B3Al3P5As (space group Pmm2) was studied in WC, where its directionally averaged hole effective mass (harmonic mean) equals 0.309 mₑ.
VBiN2F2 (space group Cmmm) (+6.75% shear strain between [001] and [100]) was studied in PBEsol, where its magnetic moment per atom equals 0.2 Bohr magnetons per atom.
Zr2AlKO6 (space group Amm2) (started as Amm2) was studied in MACE-MPA-0 (machine-learned potential), where its formation enthalpy equals -2.9 eV per atom.
Within MACE-MPA-0 (machine-learned potential), NbTaSi4 (space group P2) is found to have a Voigt–Reuss–Hill shear modulus of 149.2 GPa, a Young's modulus E in the Hill approximation of 370.9 GPa, a Poisson's ratio from the Hill-averaged bulk and shear moduli of 0.243, a polycrystalline longitudinal sound velocity of 7.741 km s⁻¹, a polycrystalline transverse sound velocity of 4.508 km s⁻¹ and a θ_D^el of 609.7 K.
Within PBEsol, Co3NiSi4 (space group R3) (-0.75% biaxial strain in the (0001) plane) is found to have an ε_⊥ (normal to the (0001) plane) of 0.589 %.
Cd2HgF6 (space group Immm) was studied in SevenNet-l3i5 (machine-learned potential), where its volume per atom equals 14 Å3/atom.
Within LDA, GeBiSbTe4 (space group I-4m2) is found to have a formation enthalpy of 0.0 eV per atom.
Within PBE+D3(BJ), zinc-blende GaSb (+1% uniaxial strain along [001]) is found to have a calculated energy gap of 0.0 eV. Experiment gives unstrained GaSb (zincblende, F-43m) a band gap of 0.7 eV (300 K).
zinc-blende BiGa was studied in PBEsol, where its volume per atom equals 32 Å3/atom.
Within r2SCAN, NbTa5C6 (space group C2/m) (+0.8% uniaxial strain along [100]) is found to have a lattice parameter a of 10.57 Å, a unit-cell edge length b of 3.157 Å, a unit cell dimension c of 8.925 Å, a density ρ of 13.20 g/cm3, an average distance from each atom to its closest neighbor of 2.224 Å and a shortest C nearest-neighbour distance of 2.217 Å.
Within WC, a sheet of CrSbS3 is found to have a density of states N(E) averaged over approximately E_F ± 0.2 eV of 0.447 states/eV per atom, a near-E_F spin polarization of 96.96 % and a highest spin magnetic moment among all atomic sites of 3.143 μB.
TaTiCrN3 (space group P-3m1) was studied in LAK (remark: doubtful: it includes the strain energy of another functional's geometry), where its formation enthalpy equals -1.1 eV per atom.